Computed values

r²SCAN+rVV10 predicts that the (101) surface plane of orthorhombic CuAlSeS (space group I2_12_12_1, #24) (remark: from the mean of two faces 0.4 eV apart) has an E_vac − E_CBM (semilocal DFT) of 3.62 eV and a VBM depth below vacuum (semi-local functional) of 5.54 eV.

the study of adsorption in HSE06+D4 (starting from r²SCAN's structures) predicts that the (010) surface plane of epsilon-oxovanadium(V) phosphate (space group Cc, #9) has an E_ads of CO (HSE06+D4) of -0.90 eV.

r²SCAN+rVV10 gives RbTbSe2 (space group R-3m) (remark: 4f moments left out) a magnetic moment of 0.0 μ_B/atom.

r2SCAN meta-GGA predicts that monoclinic MgSi16O32 (space group P2/m, #10) has a calculated direct band gap of 2.87 eV.

the study of a defect (r²SCAN, against HSE06's band edges) predicts that Bi on the Si site (Bi(Si)) in tetragonal MgBeSi2P4 (space group I-4, #82) has a defect formation enthalpy at mid-gap E_F under the growth conditions most favourable to the defect of 1.61 eV and a mid-gap defect formation energy minimised over sites and allowed chemical potentials of 1.61 eV.

r2SCAN meta-GGA predicts that a neutral Sn vacancy (V(Sn)) in orthorhombic SrPtSn (space group Pnma, #62) has a vacancy-induced change in total magnetic moment of 0.00 μB.

r2SCAN meta-GGA predicts that a dilute Te impurity in cubic ScZr3N (space group Pm-3m, #221) has a Te solution enthalpy of -0.69 eV, a heat of solution of tellurium at its solubility limit of 1.81 eV and a volume change per Te solute atom of -2.1 Å^3.

HSE06 hybrid DFT gives orthorhombic CaCuVO4 (space group Cmcm, #63) a calculated direct band gap of 2.56 eV.

r2SCAN meta-GGA gives rhombohedral Zr8Al16C19F (space group R3m, #160) (no spin) a volumetric mass density of 4.41 g cm⁻³, a cohesive energy per atom of 6.25 eV per atom and a N(E_F) of 0.085 per eV per atom.

Experiment gives CsYHgSe3 (Cmcm) a band gap of 2.54 eV (single crystal, (001) face, single-crystal optical absorption). QSGW with the vertex gives orthorhombic CsYHgSe3 (space group Cmcm, #63) a vertex-corrected QSGW band gap of 3.06 eV and a lowest direct QP bandgap (QSGW incl. vertex correction) of 3.06 eV.

r2SCAN meta-GGA predicts that the (210) surface plane of orthorhombic Ba2GaN (space group Pnma, #62) has a surface energy of 0.4 J/m2.

r2SCAN meta-GGA predicts that cubic DyCu4Ag (space group F-43m, #216) has a shear elastic modulus of 44 GPa and an elastic modulus (E) of 117 GPa.

r2SCAN meta-GGA gives a dilute Mg solute in Ta4AlC3 (space group P63/mmc) a Mg solution enthalpy of -0.19 eV, a heat of solution of magnesium at its solubility limit of -0.19 eV and a volume change per Mg solute atom of -2.2 Å^3.

r2SCAN meta-GGA gives Sc4RhCu3 (space group Pmmm) an elongation of the equilibrium crystal shape of 1.01, a particle flatness (Wulff model) of 1.003, an average surface energy γ_avg of the Wulff particle of 1.45 J/m2, an E_form (5 nm NP) of -0.266 eV per atom and an ECS sphericity of 0.93.

r2SCAN meta-GGA predicts that a neutral In vacancy (V(In)) in orthorhombic PdIn6Sn2 (space group Amm2, #38) has a vacancy-induced change in total magnetic moment of 0.00 μB.

r²SCAN+rVV10 gives BaCaI4 (space group P2/c) a volumetric mass density of 4.37 g cm⁻³, an E_compound − E_competing phases of 41 meV per atom and a cohesive energy per atom of 3.64 eV per atom.